{"compound": "1T-SnSe2", "system": "applied [1-100]–[11-20] shear of +3%", "method": "HSE06@PBE", "theoretical smallest direct gap [eV]": 1.459, "experiment": "unstrained SnSe2 (CdI2 type, P-3m1): smallest direct gap 1.62 eV (single crystal, 300 K, forbidden direct transitions, optical absorption edge)"}
{"compound": "Si3Ge3N8", "space_group": "Cc", "system": "+3.6% shear strain between [001] and [010]", "method": "PBEsol", "mean distance to the closest neighbouring atom [Å]": 1.756, "shortest Si–neighbor distance in the first coordination shell [Å]": 1.706, "longest center-to-vertex distance in the Si coordination polyhedron [Å]": 1.774}
{"compound": "tetragonal HfVO4", "space_group": "P-421m, tetragonal", "method": "SevenNet-l3i5 (machine-learned potential)", "C44 [GPa]": 75.72, "Poisson's ratio (Hill)": 0.324, "polycrystalline longitudinal elastic wave velocity vl [km s⁻¹]": 6.723, "aggregate shear-wave velocity VS [km s⁻¹]": 3.433, "Debye temperature from elastic wave velocities [K]": 507.5}
{"compound": "HfS2", "space_group": "Fd-3m", "system": "+1% biaxial strain in the (111) plane", "method": "PET-MAD-S 1.6+D3(BJ) (machine-learned potential)", "ΔE vs. the undeformed cell [meV per atom]": 1.615, "average in-plane stress (σxx + σyy)/2 (tensile > 0) [GPa]": 1.113}
{"compound": "trigonal Te", "method": "MACE-MPA-0 (machine-learned potential)", "remark": "doubtful: it relaxed to a cell whose proportions differ from the given one's by over 8%", "polycrystalline longitudinal elastic wave velocity vl [km s⁻¹]": 2.914, "aggregate shear-wave velocity VS [km s⁻¹]": 1.242, "Debye temperature from elastic wave velocities [K]": 130.8, "experiment": "longitudinal speed of sound 2610 m/s, or 2.61 km/s (hexagonal, 293 K), transverse speed of sound 1.41 km/s (polycrystal, 98% dense, ultrasonic pulse-echo), Debye temperature 153 K (low temperature limit)"}
{"compound": "cubic Cr3GaP", "space_group": "Pm-3m, cubic", "method": "SevenNet-0 (machine-learned potential)", "remark": "without LO-TO splitting", "ω_max(Γ) [1/cm]": 664}
{"compound": "FeSe", "space_group": "P63/mmc", "method": "rev-vdW-DF2", "magnetization M [Bohr magnetons per atom]": 0.9}
{"compound": "CoNiAl4", "space_group": "R-3m", "method": "PET-OMat-S (machine-learned potential)", "C44 [GPa]": 42.40, "Poisson's ratio (Hill)": 0.331, "polycrystalline longitudinal elastic wave velocity vl [km s⁻¹]": 6.367, "aggregate shear-wave velocity VS [km s⁻¹]": 3.204, "Debye temperature from elastic wave velocities [K]": 432.2}